Computed values

formula	space group	measured	functional	remark	highest Γ-point phonon frequency [cm-1]
KCdScTe3	Cmcm, no. 63	-	DFT-r2SCAN	without LO-TO splitting	221
K6PdTe2	Immm, no. 71	-	r²SCAN+rVV10	without LO-TO splitting	135
delafossite AgAlO2	R-3m, no. 166	highest zone-centre phonon = 711 cm⁻¹ (3-layer polytype, powder, Raman)	DFT-HSE06	without LO-TO splitting	716
SnSO4	P21/m, no. 11	-	r²SCAN+rVV10	without LO-TO splitting	1133
LiBaPO4	P31c, no. 159	-	DFT-r2SCAN	without LO-TO splitting	1086
NaGaS2	I-42d, no. 122	-	DFT-r2SCAN	without LO-TO splitting	375
PbSn2Br6	C2/m, no. 12	-	r²SCAN+rVV10	without LO-TO splitting	165
Na3SbSeS3	R3m	-	DFT-PBEsol	without LO-TO splitting	367
Ba2Sc2O5	Pbam, no. 55	-	DFT-r2SCAN	without LO-TO splitting	725
Na2ZnGeO4	Pc	-	DFT-r2SCAN	without LO-TO splitting	776
LiBi2SbO6	R3, no. 146	-	DFT-PBEsol	without LO-TO splitting	629
ZnInGaSe4	I-4, no. 82	-	DFT-r2SCAN	without LO-TO splitting	248
Bi4HgSe7	C2/m	-	r²SCAN+rVV10	without LO-TO splitting	215
NaVO2F2	P21	-	DFT-r2SCAN	without LO-TO splitting	1074
Ba2YPaO6	Fm-3m, no. 225	-	DFT-r2SCAN	without LO-TO splitting	783
Ra2ZrSe4	Pbam, no. 55	-	r²SCAN+rVV10	without LO-TO splitting	250
SnB2O3F2	P3, no. 143	-	r²SCAN+rVV10	without LO-TO splitting	1182
KTlSe	P4/nmm, no. 129	-	DFT-r2SCAN	without LO-TO splitting	158
RbCdScTe3	R3m	-	DFT-r2SCAN	without LO-TO splitting	225
Tb3CuGeO7	P63, no. 173	-	DFT-r2SCAN	without LO-TO splitting	782
ZrTiO4	Cmm2	ZrTiO4 (alloy, Pbcn): highest zone-centre phonon = 799 cm⁻¹ (Raman spectroscopy)	DFT-r2SCAN	without LO-TO splitting	811
Rb2ZrSnTe4	C2/c, no. 15	-	r²SCAN+rVV10	without LO-TO splitting	184
AgBSe2	I-42d, no. 122	-	r²SCAN+rVV10	without LO-TO splitting	587
NaSnP	R3m, no. 160	-	r²SCAN+rVV10	without LO-TO splitting	317